1. carbon dioxide [R-3m], under 6 GPa: r2SCAN+D3(BJ) (remark: without LO-TO splitting) highest zone-center phonon 2355 cm⁻¹; vs experiment: CO2 (alpha-CO2 (cubic), Pa-3): highest zone-centre phonon = 2344 cm⁻¹ (film, 65 K, infrared transmission spectroscopy)
2. AlAuIn2Sb2P2 [P1]: LC-ωPBE calculated band gap 5.13 eV
3. Sn2ZrHfAs2 [P4mm]: DFT (r2SCAN) density of states within about 0.2 eV of the Fermi level 0.413 states/eV per atom, Drude plasma energy (mean over directions) 5.114 eV, Drude plasma energy (in the basal plane) 5.671 eV, Drude plasma energy (along c) 3.757 eV, resistivity times mean free path, ρλ (mean over directions) 14.83 10⁻¹⁶ Ω m², resistivity times mean free path, ρλ (in the basal plane) 12.63 10⁻¹⁶ Ω m²
4. V2CGe [R3m]: BLYP formation energy -0.43 eV per atom
5. HfSeTe [F-43m]: DFT (r2SCAN) volume 29.3 Å³ per atom
6. NaK3Cl4 [Cmmm]: MACE-MPA-0 (machine-learned potential) volume 30.4 Å³ per atom
7. Ta2NbGe2 [P4/mbm]: DFT-PBEsol formation energy -0.39 eV per atom
8. Cu4Ni [I4/m]: hybrid DFT (HSE06) formation energy 0.05 eV per atom
9. GeZr2TiO8 [Cmm2]: SCAN (remark: doubtful: it includes the strain energy of another functional's geometry) formation energy -3.16 eV per atom
10. tantalum monoxide [R-3m]: DFT (r2SCAN) density of states within about 0.2 eV of the Fermi level 0.404 states/eV per atom, mean Fermi velocity 8.166 10⁵ m/s
11. Zn2TiHf [P4mm]: DFT-PBEsol elastic Debye temperature 326.3 K
12. V2W3 [R-3m]: MACE-MPA-0 (machine-learned potential) elastic constant C44 121.4 GPa, Poisson's ratio (Hill average) 0.354, longitudinal speed of sound in a polycrystal 5.505 km/s, transverse speed of sound in a polycrystal 2.617 km/s, elastic Debye temperature 354.4 K
13. Ga3As2Sb [Cm]: hybrid DFT (HSE06) calculated smallest direct gap 0.380 eV
14. CuAg5 [P4/mmm]: WC density of states within about 0.2 eV of the Fermi level 0.274 states/eV per atom
15. CdBaO2 [Pnma]: DFT (r2SCAN) density 6.913 g/cm³, mean distance to the nearest neighbour 2.366 Å, lattice constant a 6.163 Å, lattice constant b 3.670 Å, lattice constant c 11.97 Å, mean distance from the Ba site to its 7 nearest neighbours 2.775 Å; vs experiment: a = 6.168, b = 3.66, c = 11.95 Å (diffraction, on the paper's own axes)
16. InNi5P [P4/mmm]: AM05 formation energy -0.38 eV per atom
17. Al4Ga3Sb7 [I-4m2]: hybrid DFT (HSE06) electron effective mass 0.10 electron masses
18. Ag2RhIr3Ca4 [Cm]: r2SCAN+SOC formation energy -0.34 eV per atom
19. MgZn3S4 [R3m]: B1WC calculated band gap 3.26 eV; vs experiment: Zn0.75Mg0.25S (alloy, P63mc): band gap = 3.95 eV (film, 300 K, optical transmission)
20. Zn3La2Ca [P4/mmm]: PET-MAD-S 1.6 (machine-learned potential) formation energy -0.29 eV per atom
21. Pb3SrSe4 [Cmmm]: PET-OMat-S (machine-learned potential) formation energy -0.94 eV per atom
22. TiAg4Te4 [I-42m]: TASK electron effective mass 0.91 electron masses
23. bcc molybdenum: DFT-PBEsol volume 15.4 Å³ per atom; vs experiment: volume = 15.57 Å³/atom (diffraction)
24. Au2In [Cmcm], on the lattice of Li2In: HSE12 calculated band gap 0.00 eV